First-principles data

| Crystal | Space group | System | measured | Method | Result |
|---|---|---|---|---|---|
| chalcopyrite silver aluminum selenide | - | +0.5% (001) biaxial strain | unstrained AgAlSe2 (I-42d): band gap = 2.55 eV | DD-RSH-CAM | theoretical band gap 2.67 eV |
| La$_4$PtSe$_3$ | Cmmm, no. 65 | - | - | DFT (r2SCAN) | formation energy -2.01 eV/atom |
| Mg6Cd2Zn4Te3Se9 | Pm | - | - | PBE0 | theoretical smallest direct gap 2.198 eV; median energy of the optical transitions 6.964 eV |
| TaMo$_3$ | Immm, no. 71 | +1% [001] uniaxial strain | - | DFT (r2SCAN) | longest distance from Ta to its first shell of neighbours 2.806 Å; mean transverse strain -0.313 % |